PBE+U run on Co₃Fe₈O₁₆Zn (P4̄m2, no. 115) finished: formation energy = -1.66 eV/atom
DFT-r2SCAN run on In2TeN (R-3m) finished: formation energy = 0.20 eV/atom
SevenNet-l3i5 (machine-learned potential) run on FeCdIn8 (C222) (remark: doubtful: it relaxed to a cell whose proportions differ from the given one's by over 8%) finished: formation energy = 0.06 eV/atom
SCAN run on Fe₂OS (C2/m, no. 12) (remark: doubtful: it includes the strain energy of another functional's geometry) finished: formation energy = -0.76 eV/atom
DFT-PBE run on lithium metaaluminate (LiAlO₂) (Cmmm, no. 65) finished: formation energy = -2.69 eV/atom [expt.: LiAlO2 (P41212): formation enthalpy = -1190 kJ/mol (298 K, Kubaschewski's thermochemical tables)]
DFT-PBEsol run on C₃Nb₃SiV (P3m1, no. 156) (remark: doubtful: it includes the strain energy of another functional's geometry) finished: formation energy = -0.60 eV/atom
DFT-PBE run on As₄Fe₄KSr (C2/m, no. 12) finished: formation energy = -0.31 eV/atom
DFT (LDA) run on Si5GeP8 (Cc) finished: formation energy = 0.01 eV/atom
AM05 run on Ag₃Au₃Sn₂ (P6̄m2, no. 187) (remark: doubtful: it includes the strain energy of another functional's geometry) finished: formation energy = -0.07 eV/atom
rev-vdW-DF2 run on HgO₂Zn (P3m1, no. 156) (remark: doubtful: it includes the strain energy of another functional's geometry) finished: formation energy = -0.87 eV/atom
DFT (LDA) run on Cd₂Hg₃S₃Se₂ (R3m, no. 160) finished: formation energy = -0.38 eV/atom
PBE+D3(BJ) run on GaSSeTl (P3m1, no. 156) finished: formation energy = -0.37 eV/atom